Computed values

According to HSE06+D3(BJ), C12H12S4 [P21/c] has a calculated energy gap of 2.4 eV.
At the HSE06+D3(BJ) level, triclinic C₂H₁₈CdN₂O₁₂S₂ [No. 2] shows a conduction-band effective mass of 0.81 m₀.
At the MACE-MPA-0 (machine-learned potential) level, tetragonal Pd₂VTa₅ [No. 115] (remark: without LO-TO splitting) shows a highest optical phonon frequency at Γ of 152 cm⁻¹.
At the PET-MAD-S 1.6 (machine-learned potential) level, tetragonal MoSrO₃ [No. 140] shows a cell volume per atom of 13 Å³ per atom.
According to DFT-PBEsol, tetragonal Ir₄Fe₃Si [No. 139] (remark: not the ground state) has a mass density of 15.65 g/cm^3, an avg. NN distance rNN of 2.560 Å, a lattice parameter a of 3.862 Å, a lattice parameter c of 13.72 Å and an avg. NN distance at the Ir site (14 neighbors) of 2.746 Å.
At the PET-OMat-S (machine-learned potential) level, Heusler Co2MnGa [Fm-3m] (+2.4% biaxial strain in the (001) plane) shows a cell volume per atom of 12 Å³ per atom.
At the DFT-r2SCAN level, Ruddlesden-Popper Sr2SnO4 [I4/mmm] (at 3 GPa) shows a hole effective mass (harmonic mean over directions) of 1.366 m₀.
According to DFT-PBEsol, tetragonal Ga₂Ag₂La [No. 139] has a lattice parameter a of 4.443 Å, a lattice parameter c of 10.33 Å, a mass density of 8.046 g/cm^3 and an avg. NN distance rNN of 2.690 Å.
At the SevenNet-0 (machine-learned potential) level, monoclinic Ni₆Pd₂Co [No. 12] shows a ΔEf of 0.1 eV atom⁻¹.
At the EAM (force field) level, AgAl7 [Fm-3m] shows a lowest optical phonon frequency at Γ (imaginary shown as negative) of 85.50 cm⁻¹.
At the OFR2 level, PbGe4O9 [C2] shows a calculated energy gap of 3.8 eV.
According to PBE0, trigonal Zr₂HfS₆ [No. 162] has a calculated lowest direct bandgap of 3.125 eV.
According to DFT-r2SCAN, tetragonal Cu₄Ti₃Co [No. 99] (strained +1.8% in shear between [110] and [001]) has a near-Fermi-level density of states (DOS, window half-width ≈ 0.2 eV) of 0.954 states/eV per atom, an energy difference ΔE with respect to the unstrained lattice of 0.961 meV per atom and a shearing stress (τ) of 1.292 GPa.
At the TASK level, rhombohedral CdPb₄Se₅ [No. 166] shows a calculated energy gap of 1.5 eV.
At the DFT-r2SCAN level, Magnéli phase V₉O₁₇ shows a cell volume per atom of 10 Å³ per atom. Experimentally, it has a volume of 9.96 Å³/atom (diffraction).
At the MACE-MPA-0 (machine-learned potential) level, hexagonal Mn₅Ge [No. 189] shows a ΔEf of -0.1 eV atom⁻¹.